With GGA-PBEsol, we obtain for tetragonal Hf₂SnSiO₈ in I4̄m2 ((100) plane strained biaxially by +4.5%, remaining dimensions unchanged) a lowest optical phonon frequency at Γ (imaginary shown as negative) of -43.18 1/cm, an average ε∞ of 4.488 and a directionally averaged long-wavelength refractive index of 2.119. Calculations on trigonal SnSi₁₁ in P3m1 (keeping the GeSi₁₁ lattice) with r²SCAN (remark: doubtful) yield a near-Fermi-level density of states (DOS, window half-width ≈ 0.4 eV) of 0.059 states/eV per atom. With GGA-PBEsol, we obtain for an ultrathin sheet of SnO (isotropic in-plane strain of +2%) an E_vac − E_CBM of 2.64 eV. Calculations on tetragonal ScBa₂NbO₆ in P4/mmm (+1.6% biaxial strain parallel to (001)) with r²SCAN yield a strain energy of 7.060 meV/atom and an average in-plane stress (tensile positive) of 5.155 GPa. Calculations on PbZnSSe in P3m1 (on the lattice of CdZnSSe) with GGA-PBE yield a lowest optical phonon frequency at Γ (imaginary shown as negative) of -30.23 1/cm. Calculations on orthorhombic Zn₄S₂SeTe in Pmm2 with GGA-PBEsol yield a longest center-to-vertex distance in the Se coordination polyhedron of 2.440 angstrom. Calculations on rhombohedral TiWCo₃Al₃ in R3̄m with SCAN yield a near-Fermi-level density of states (DOS, window half-width ≈ 0.2 eV) of 0.538 states/eV per atom, a spin polarization around the Fermi energy of -23.88 % and a maximum site-projected spin moment of 1.654 μ_B. With rev-vdW-DF2, we obtain for orthorhombic Pb₂AsI in Amm2 (pressure: 3 GPa) a longest center-to-vertex distance in the Pb coordination polyhedron of 3.227 angstrom and a volumetric strain of -8.697 %. With GGA-PBEsol, we obtain for an ultrathin sheet of ordered In₀.₅Ga₀.₅Se (uniaxial ε = +1.6% along the shortest lattice translation) a strain energy of 1.704 meV/atom and a 2D uniaxial stress σ (positive in tension) of 0.858 N/m. With GGA-PBEsol, we obtain for tetragonal AlTaO₄ in I4₁/amd a volume per atom of 10.6 Å³ per atom. In experiments on AlTaO4 (C2/m), the volume is 11.73 Å³/atom (diffraction). Calculations on cubic TlCu₃HfSe₄ in P4̄3m with MACE-MPA-0 (machine-learned potential) yield a heat of formation of -0.45 eV per atom. With DFT-LDA, we obtain for cubic HfPtSi in F4̄3m a c44 of 88.99 GPa, a Poisson's ratio (Voigt–Reuss–Hill average) of 0.325, a polycrystalline P-wave velocity of 4.768 km s⁻¹, a transverse sound velocity vt of the polycrystalline aggregate of 2.429 km s⁻¹ and a θD^el of 309.2 K. With GGA-PBEsol, we obtain for an ultrathin sheet of GeSe (isotropic in-plane strain of +1.5%) an ionization potential (IP) of 4.56 eV. With SevenNet-0 (machine-learned potential), we obtain for rhombohedral AgAlOSe in R3m a bulk modulus B0 of 54 GPa. With TPSS, we obtain for tetragonal Sr₂HfSnO₆ in I4/m (remark: doubtful) a directionally averaged hole effective mass (harmonic mean) of 1.978 m₀. Calculations on CaHfO2F2 in R3m (-2.4% uniaxial strain along [11-20]) with GGA-PBE (remark: doubtful: the cell may not be fully relaxed) yield a volume per atom of 12.4 Å³ per atom.